First-principles data

The (001) surface of B1 AlN (film thickness 10.1 Å) was studied in rVV10, where its E_surf equals 1.55 J/m².
alpha-cristobalite GeO2 [P41212] was studied in PBE, where its effective mass of electrons equals 0.47 m₀.
Within PBE, tantalum-site niobium (NbTa) in orthorhombic TiTaAl6 intermetallic [Cmmm, No. 65] (1 in every 4 substituted) is found to have a DOS near E_F (about ±0.4 eV) of 0.320 states/eV per atom.
Within PBE, a neutral Ti vacancy in NaSr2LaTi4O12 [P-42m] (40-atom cell) is found to have a mean outward NN displacement Δr around the defect of 0.099 Å and a maximum atomic displacement in the host lattice of 0.277 Å.
The (11-20) surface of trigonal GaInAsSb [P3m1, No. 156] (film thickness 8.7 Å) was studied in HSE06, where its electron affinity equals 3.72 eV.
Within r2SCAN, aluminum-site gallium (GaAl) in trigonal InScAlN3 (indium scandium aluminum nitride) [P3m1, No. 156] (1 in every 4 substituted) is found to have a computed maximum bandgap in the neighbourhood of the Fermi energy of 2.058 eV and a computed energy separation between the highest filled and lowest empty states of 2.058 eV.
A neutral bromine interstitial (Br_{i}) in trigonal CaH12O6Br2 [P321, No. 150] (42 atoms per supercell) was studied in PBEsol, where its maximum atomic displacement in the host lattice equals 2.800 Å.
Within PBE, rhombohedral BaAl2TiO6 (barium aluminum titanium oxide) [R-3, No. 148] is found to have an effective mass of electrons of 2.40 m₀.
Within LDA, a sheet of 2H-PbI2 [P-3m1] (3 layers) is found to have an effective mass of electrons of 0.23 m₀.
CdI2-type SnSe2 was studied in PBE+D3, where its cell volume per atom equals 26.9 Å^3/atom. When it is measured, the volume is 25.74 Å³/atom (diffraction).
Within mBJ, beryllium-site boron (BBe) in tetragonal BeTeO4 [I-4, No. 82] (1 in every 5 substituted) is found to have a net spin magnetic moment per cell of 0.926 μ_B and a largest local spin magnetic moment μ_spin of 0.036 μ_B.
A neutral Sb vacancy (next to 6 Te) in a sheet of Sb2SeTe2 (35-atom cell, from the pure elements) was studied in PBEsol, where its formation energy equals 1.80 eV.
Within SevenNet-0 (machine-learned potential), In2ScGaAl4O12 [P1] is found to have an enthalpy of formation of -2.58 eV per atom.
A sheet of MnBi2Se2Te2 [R3m] (2 layers) was studied in PBE+D3(BJ), where its net magnetic moment μ equals 0.71 Bohr magnetons per atom.
A nanosheet of monoclinic Bi3SbS2Te4 [Cm, No. 8] (2-layer slab) was studied in SevenNet-0+D3(BJ) (machine-learned potential), where its cleavage energy equals 0.42 J/m².
Within LDA, a neutral interstitial hydrogen atom (H_{i}) in orthorhombic Hf2NbN3 (hafnium niobium nitride) [Immm, No. 71] (30 atoms per supercell) is found to have a DOS near E_F (about ±0.4 eV) of 0.290 states/eV per atom.